Q: What does DFT-PBE give for WRuCuAl in Pmmm (at 5 GPa)?
A: The atomic volume is 13.9 Å³/atom.

Task: estimate the DFT-PBEsol result for alpha-cristobalite SiO2 in P41212 (at 4 GPa).
Answer: atomic volume 12.1 Å³/atom
Experiment gives SiO2 (P41212) at ambient pressure a volume of 14.35 Å³/atom (diffraction).

Q: What does AM05 give for TaNb3As2P2 in Pmm2 (+2.4% axial strain in the [001] direction)?
A: The atomic volume is 16.5 Å³/atom.

Task: estimate the PBE+D3(BJ) result for Mo3WS5Se3 in P3m1 (-0.8% biaxial strain in the (0001) plane).
Answer: atomic volume 17.9 Å³/atom